First-principles data

Formula	Space group	experimental value	Method	Result
delafossite CoCuO2	-	volume 10.05 Å³/atom (diffraction)	DFT (r2SCAN)	V/N 9.8 Å³/atom
Pd2TlSe3	P-3m1	-	hybrid DFT (HSE06)	calculated band gap 0.10 eV